Computed values

At the r²SCAN linear response, mean field level, Mn4WN5 (I-4) (transition: Néel) shows a mean-field Néel temperature by linear response of 646 K.
According to r²SCAN+rVV10, NaV3Se4 (C2/m) has a formation energy of -1.07 eV per atom.
At the r²SCAN+U level, Sr4NiTaO8 (Cmmm) (remark: the magnetic order is undecided) shows a largest atomic moment of 1.12 μB, a magnetisation of 0.06 T and a lead of parallel spins over the best other order of 0.0 meV per magnetic atom.
At the r²SCAN level, Y4RhGa12 (Im-3m) shows a calculated band gap of 0.00 eV.
According to r²SCAN+U, K7Fe2F11 (Cmmm) has a formation energy of -2.81 eV per atom.
According to r²SCAN+U, K3Fe2F7 (I4/mmm) has a density of 3.30 g/cm³ and an energy above competing phases of 0 meV/atom.
At the GGA-PBE level, CoZnGa2 (P42/mnm) shows a density of 6.98 g/cm³, an energy above competing phases of -17 meV/atom, a cohesive energy of 3.08 eV/atom and a states at Fermi level of 0.27 per eV per atom.
At the the learned potential PET-MAD, at its own relaxed structure and not DFT's level, BaCuTi2O6 (I-4m2) shows a volume in a learned potential, at its own relaxed structure of 13.29 Å³ per atom, a formation energy in a learned potential, at its own relaxed structures of -2.642 eV per atom and an energy above rivals in a learned potential, at its own relaxed structures of 235 meV per atom.
According to HSE, BaSrScSbO6 (I-4) has a volume of 13.4 Å³ per atom.
In experiments on ZnGeP2 (I-42d), the band gap is 2.2 eV (chalcopyrite, 298 K). At the evGW0 level, chalcopyrite zinc germanium phosphide (I-42d) shows a calculated band gap of 2.07 eV.
According to r²SCAN, Sc2Hf5O13 (P1) has a bulk modulus of 224 GPa.
According to r²SCAN, RbLuF4 (P21/m) has a formation energy of -3.90 eV per atom.
At the r²SCAN level, Li2TiGeO5 (P1) shows a magnetic moment of 0.00 μB per atom.
According to r²SCAN linear response, Li2ReO3 (C2/m) has a magnon bandwidth by linear response of 445 meV, a Curie-Weiss temperature by linear response of -1026 K and a magnon speed by linear response of 166.0 km/s.
According to r²SCAN, CuMn2Ge2O6(OH)4 (P21/c) has a lead of parallel spins over the best other order of -12 meV per magnetic atom.
At the r²SCAN level, Be(BF4)F (Cmc21) shows an electronic permittivity by r2SCAN of 1.69.
In experiments on BeF2 (amorphous), the density is 1.986 g/cm³ (298 K). In experiments on BeF2 (phase not stated), the cohesive energy is 359.4 kcal/mol. At the r²SCAN level, BeF2 (beryllium fluoride) (I-43m) shows a density of 1.63 g/cm³ and a cohesive energy of 5.34 eV/atom.
At the r²SCAN level, La2Be2TiO7 (P-421m) shows a density of 5.08 g/cm³, an energy above competing phases of 23 meV/atom and a cohesive energy of 6.76 eV/atom.
At the GGA-PBE level, K2BaWO5 (P4/n) shows a magnetic moment of 0.00 μB per atom.
According to a test of r²SCAN's magnetic order (no splitting calculated), Cu2UO2(PO4)2 (C2/m) has a mean altermagnetic splitting in HSE06 of 0.000 eV.
In the lab, NiFeO(PO4) (Pnma) shows a volume of 10.75 Å³/atom (diffraction). According to r²SCAN+U, NiFeO(PO4) (Pnma) has a volume of 10.8 Å³ per atom.
At the r²SCAN+rVV10 level, CsLi2CuS2 (I4/mmm) shows a volume of 22.2 Å³ per atom.
At the GGA-PBE level, L10 TaIr shows a formation energy of -0.60 eV per atom.
According to r²SCAN+U, Mn2UO6 (C2/m) has a largest atomic moment of 3.28 μB, a magnetisation of 0.00 T and a lead of parallel spins over the best other order of -13 meV per magnetic atom.